Computed values

Task: estimate the PBE result for Sn₅STe₄ [I4/mmm, no. 139] (1.5 GPa).
Answer: mean atomic volume 30.4 Å^3/atom

Q: What does HSEsol give for BaCaTi2O6 [Fm-3m] (+3% biaxial strain in the (110) plane, other dimensions held)?
A: The theoretical bandgap energy is 3.04 eV.

Task: estimate the PBE result for Sc2InGaN4 [Cmmm].
Answer: unit-cell edge length a 6.373 Å, b-axis length 9.173 Å, c-axis lattice parameter 3.165 Å, density ρ 5.931 g cm⁻³ and average distance from each atom to its closest neighbor 2.210 Å

Task: estimate the PBEsol result for Cu₄SnSiO₈ [I4̄, no. 82].
Answer: unit-cell edge length a 7.054 Å, c-axis lattice parameter 6.803 Å, density ρ 5.190 g cm⁻³ and average distance from each atom to its closest neighbor 1.829 Å

Task: estimate the PBE result for Ag2SnCSiO7 [P21/m].
Answer: conduction-band effective mass 0.44 m₀

Q: What does r2SCAN give for Ni2Ag2F7 [C2/m]?
A: The theoretical k-mesh bandgap (can be wider than the actual bandgap, values under 0.1 eV given as 0) is 0.00 eV.

Q: What does PBE give for Ag₂MnV₃O₈ [R3m, no. 160] (remark: not the ground state; doubtful)?
A: The directional harmonic mean hole mass ⟨1/m_h*⟩⁻¹ is 4.346 m₀.

Measurements on MgZnO2 (alloy, P63mc) find a band gap of 4.5 eV (film).
Q: What does HSE06@PBE give for MgZnO₂ [Cm, no. 8] (+3% (001) biaxial strain)?
A: The theoretical E_g (direct) is 3.520 eV.

When TiO2 (rutile, P42/mnm) is measured, the electronic permittivity is 7.37 (weighted mean over directions).
Q: What does PBEsol give for titanium(IV) oxide (TiO₂) [P6₂22, no. 180]?
A: The relative permittivity ε_r (electronic contribution, averaged over directions) is 3.663 and the minimum optical phonon frequency ω_min at the Γ point (imaginary modes negative) is 21.33 cm^-1.

Q: What does HSE06@PBE give for a freestanding sheet of HfPtSe₂Te₂ (remark: doubtful)?
A: The conduction band minimum below the vacuum level is 4.46 eV.

Q: What does PET-OMat-S (machine-learned potential) give for InFeCrO₄ [R3m, no. 160]?
A: The modulus of rigidity (Hill average) is 27.26 GPa, the modulus of elasticity (Hill average) is 76.91 GPa, the elastic stiffness constant C11 is 184.8 GPa, the elastic stiffness constant C12 is 164.1 GPa, the elastic stiffness constant C13 is 94.87 GPa and the elastic stiffness constant C33 is 218.6 GPa.

Task: estimate the PBE result for Ti₃NiSi₄ [Pm, no. 6] (remark: doubtful: it includes the strain energy of another functional's geometry).
Answer: E_f -0.54 eV/atom

Task: estimate the PBEsol result for Ru6Ge2Si [P-6] (+1% biaxial strain in the (0001) plane) (remark: doubtful).
Answer: longest Ru–neighbour distance in the first coordination sphere 2.997 Å

Task: estimate the SevenNet-l3i5+D3(BJ) (machine-learned potential) result for SbVBr₈ [P2, no. 3] (-3% (010) biaxial strain).
Answer: E_strained − E_unstrained 3.375 meV atom⁻¹ and avg. in-plane stress (+ = tension) -0.617 GPa

Q: What does PET-MAD-S 1.6 (machine-learned potential) give for CoZr₃Ni₂Si₃ [P3m1, no. 156] (-3% (0001) biaxial strain)?
A: The mean atomic volume is 16.2 Å^3/atom.

Task: estimate the PBEsol result for HfZrNbN₃ [I4mm, no. 107] (+1% (001) biaxial strain).
Answer: relative change in the (001) interplanar spacing -0.352 %